At the PBEsol level, cupric oxide (P4₂/mmc, No. 131) shows a B0 of 167 GPa. At the PET-OMAD-S (machine-learned potential) level, zinc-blende gallium antimonide (F4̄3m, No. 216) (under 4 GPa pressure) shows a B0 of 67 GPa. Experiment gives GaSb (F-43m) at ambient pressure a bulk modulus of 57 GPa. At the SevenNet-0 (machine-learned potential) level, Ba2ZnAgN (P4/mmm) shows a B0 of 40 GPa. According to PBEsol, Sc₂PbTiO₆ (R3, No. 146) has a B0 of 158 GPa. At the PBEsol level, In₃GaSb₄ (Amm2, No. 38) shows a B0 of 44 GPa. According to PBEsol, Li₃AgGe₂O₆ (P2₁, No. 4) has a B0 of 72 GPa. According to SevenNet-0 (machine-learned potential), SrAu₂Cd (R3̄m, No. 166) has a B0 of 53 GPa. At the PBEsol level, MoRh₆Si (P4/mmm, No. 123) shows a B0 of 288 GPa. At the PBEsol level, Ca₄ZnSe₅ (I4̄m2, No. 119) shows a B0 of 38 GPa. According to EAM (force field), FeCo₃Ni₂ (P2/m, No. 10) has a B0 of 169 GPa. At the PBEsol level, CdIn₂GeO₆ (R3̄, No. 148) shows a B0 of 143 GPa. At the MACE-MPA-0 (machine-learned potential) level, Rh₂PtCuAl₄ (C222, No. 21) shows a B0 of 172 GPa. According to PET-MAD-S 1.6+D3(BJ) (machine-learned potential), Li₂AgBiCl₆ (R3, No. 146) has a B0 of 28 GPa. According to PET-OMat-S (machine-learned potential), Sr₂PtP (Amm2, No. 38) has a B0 of 49 GPa. At the HSE12 level, LiCuInAlTe₄ (I4̄, No. 82) shows a B0 of 38 GPa. According to HSE06, ScHfIrPd (F4̄3m, No. 216) has a B0 of 170 GPa. According to MACE-MPA-0 (machine-learned potential), Ag2Bi2SeTe3 (C2/m) has a B0 of 34 GPa. At the PET-OMat-S (machine-learned potential) level, CsZnCuSe₂ (Cmme, No. 67) shows a B0 of 18 GPa. At the PBEsol level, MgBe2ZnSe2S2 (P2) shows a B0 of 72 GPa. According to rVV10, SnMn₂S₆ (P3̄m1, No. 164) has a B0 of 39 GPa. According to PBEsol, Hf2Zr2N3 (I4/mmm) has a B0 of 229 GPa. According to HSE06, Zr₆PtAl₂ (P6̄2m, No. 189) has a B0 of 117 GPa. At the PET-OMat-S (machine-learned potential) level, BaAl₂Si₂ (P3̄m1, No. 164) shows a B0 of 51 GPa. At the PBEsol level, CaAl₂Se₄ (I4̄, No. 82) shows a B0 of 29 GPa. According to PET-OMat-S+D3(BJ) (machine-learned potential), Li₂CdSiSe₄ (I4̄, No. 82) has a B0 of 39 GPa. At the BEEF-vdW level, NbW3S8 (R-3m) shows a B0 of 30 GPa. At the PBEsol level, K₃Na₃H₄F₂ (Cm, No. 8) shows a B0 of 20 GPa. At the PBEsol level, Sr2AgMg (P4/mmm) shows a B0 of 26 GPa. At the SOGGA level, SnCuGe (F4̄3m, No. 216) shows a B0 of 88 GPa. At the PBEsol level, Ga₃Al₃B₂P₈ (R3m, No. 160) shows a B0 of 96 GPa. According to PBEsol, Zn₃CdSSe₂Te (P1, No. 1) has a B0 of 60 GPa. According to PBEsol, LaScPt2Zn (I-4m2) has a B0 of 112 GPa.